DFT results

[r²SCAN+D4] tetragonal Fe2B (I4/mcm): lattice constant a = 5.074 Å, lattice constant c = 4.223 Å [observed: a = 5.109 Å (tetragonal)]
[PBE+U] rutile CrO2 (P42/mnm): lattice constant a = 4.462 Å, lattice constant c = 2.960 Å [observed: a = 4.422, c = 2.918 Å (tetragonal)]
[LAK] c-silicon: lattice constant a = 5.466 Å [observed: a = 5.43 Å (diamond, 300 K)]
[r²SCANh] YCd4O(BO3)3 (Cm, monoclinic): lattice constant a = 7.906 Å, lattice constant b = 15.698 Å, lattice constant c = 3.483 Å, cell angle β = 100.02 degrees
[DFT (r2SCAN)] 2-manganese tetraphosphide (P-1, triclinic): lattice constant a = 5.096 Å, lattice constant b = 5.815 Å, lattice constant c = 5.845 Å, cell angle α = 107.21 degrees, cell angle β = 115.88 degrees, cell angle γ = 93.74 degrees [observed: a = 5.861, b = 5.104, c = 5.836 Å (diffraction, on the paper's own axes)]
[DFT-PBE] zinc-blende gallium nitride (F-43m, cubic): lattice constant a = 4.548 Å [observed: a = 4.52 Å (3C, 298 K)]
[optB86b-vdW] ErPdBi (F-43m): lattice constant a = 6.630 Å [observed: a = 6.595 Å (300 K, powder X-ray diffraction)]
[BLYP] Rb3Sb2Br9 (P-3m1, trigonal): lattice constant a = 8.283 Å, lattice constant c = 10.131 Å [observed: a = 7.939, c = 9.718 Å (diffraction)]